Simulation summary

hafnium disilicide (space group #70) by r2SCAN meta-GGA => shortest Si–Si bond length 2.60 Å, NN Hf–Si separation 2.68 Å
ScZr$_{4}$ (space group #87) by r2SCAN meta-GGA => unscreened Drude plasma energy 4.22 eV, lowest bulk plasmon energy 7.65 eV, localized surface plasmon resonance quality factor −ε$_{1}$/ε$_{2}$ at 633 nm 0.29, total solar absorptance of an opaque surface 37 %, light transmittance τ$_{v}$ of a 10 nm layer 27 %, width of the photon-energy range with hyperbolic dispersion 0.00 eV
LaY3Al8 (space group P3m1) by r2SCAN meta-GGA => ρ × λ (worst axis) 20.0 ×10⁻¹⁶ Ω m²
VGa12Al6 (space group R-3) by r2SCAN meta-GGA => perceptual lightness L* 88, a* 1, b* -1, CIELAB chroma C* 1
Sr2PdPt (space group P4/mmm) by r2SCAN meta-GGA => volume per atom 25.0 Å3/atom
BaAu$_{2}$In$_{2}$ (space group #12) by r2SCAN meta-GGA => volume per atom 27.0 Å3/atom [lab value: BaAu2In2 (Pnma): volume = 25.51 Å³/atom (293 K, diffraction)]
Sr$_{2}$CoUO$_{6}$ (space group #14) by r2SCAN+U => spacing between the uppermost valence band and the next one of like spin 0.10 eV
NaPr$_{3}$Ge$_{4}$O$_{13}$ (space group #2) by r2SCAN shifted to the HSE06 gap (remark: 4f levels left out) => photon energy hν at the 1 per micron onset of direct absorption 5.59 eV, theoretical excess of the optical onset over the energy gap 0.33 eV, photon energy hν at the 10 per micron onset of direct absorption 6.47 eV, direct optical absorption coefficient α at λ = 589 nm 0.00 per μm, ideal solar conversion efficiency of a 0.5 micron thick PV cell without phonon-assisted absorption 0.0 %
MgNiIn4 (space group I4/mcm) by r2SCAN meta-GGA => NN Mg–Ni separation 2.76 Å, NN Ni–In separation 2.82 Å
V$_{3}$Mo$_{7}$ (space group #12) by r2SCAN meta-GGA => volume per atom 14.9 Å3/atom
LaTaPt$_{2}$Sn$_{2}$ (space group #31) by r2SCAN meta-GGA => platinum 5d occupation number per atom 8.8, occupied Pt 5d band center relative to the valence band maximum -4.04 eV, tin 5s occupation number per atom 1.4, occupied Sn 5s band center relative to the valence band maximum -7.63 eV, tin 5p occupation number per atom 2.9, occupied Sn 5p band center relative to the valence band maximum -2.78 eV
KLa$_{2}$GaO$_{5}$ (space group #140) by r2SCAN meta-GGA => formation energy per atom -2.92 eV/atom
MnNi$_{8}$Al$_{2}$ (space group #12) by r2SCAN meta-GGA => average atomic basin volume of manganese from Bader analysis 10.2 Å³, average atomic basin volume of nickel from Bader analysis 12.8 Å³, average atomic basin volume of aluminum from Bader analysis 5.3 Å³
La$_{4}$CeTh$_{3}$N$_{8}$ (space group #166) by r2SCAN meta-GGA => average atomic basin volume of lanthanum from Bader analysis 20.7 Å³, average atomic basin volume of cerium from Bader analysis 18.6 Å³, average atomic basin volume of thorium from Bader analysis 19.6 Å³, average atomic basin volume of nitrogen from Bader analysis 15.7 Å³
Pt$_{5}$SnGe (space group #123) by r2SCAN meta-GGA => bulk elastic modulus 214 GPa
Zr$_{6}$GeSb$_{2}$ (space group #189) by r2SCAN meta-GGA => volume per atom 21.9 Å3/atom
RuIr2Zn (space group P4/mmm) by r2SCAN meta-GGA => perceptual lightness L* 84, a* 3, b* -2, CIELAB chroma C* 4
NbCuZnGa (space group #47) by r2SCAN meta-GGA => niobium 4d occupation number per atom 4.8, DOS-weighted average of E − E$_{F}$ over occupied Nb 4d states -2.06 eV, copper 3d occupation number per atom 9.7, DOS-weighted average of E − E$_{F}$ over occupied Cu 3d states -2.93 eV, zinc 3d occupation number per atom 9.9, DOS-weighted average of E − E$_{F}$ over occupied Zn 3d states -7.28 eV
C7H7NO (space group P21/c) by r2SCAN+rVV10 => density of states effective mass for electrons 5.4 m_e, effective DOS N$_{c}$ (T = 300 K) 3.1e+20 cm⁻³, energy separation to the next conduction band 0.00 eV, effective mass of holes 6.4 m_e, hole density-of-states effective mass 9.7 m_e, effective density of states in the valence band at 300 K 7.5e+20 cm⁻³
Ca$_{4}$Cu$_{2}$Au$_{5}$ (space group #10) by r2SCAN meta-GGA => avg. Bader charge (Ca) 1.43 e, avg. Bader charge (Cu) -0.49 e, avg. Bader charge (Au) -0.95 e
NiPd$_{3}$Cu$_{12}$ (space group #123) by r2SCAN meta-GGA => volume per atom 12.1 Å3/atom
Na$_{2}$Pb(OH)$_{6}$ (space group #148) by r2SCAN+rVV10 => avg. Bader charge (Na) 0.88 e, avg. Bader charge (Pb) 2.16 e, avg. Bader charge (O) -1.23 e, avg. Bader charge (H) 0.57 e
In$_{7}$Sn$_{5}$ (space group #25) by r2SCAN meta-GGA => perceptual lightness L* 95, a* 0.00, b* 0.00, CIELAB chroma C* 0.00
hexagonal Rb$_{3}$Bi by r2SCAN+rVV10 => volume per atom 50.2 Å3/atom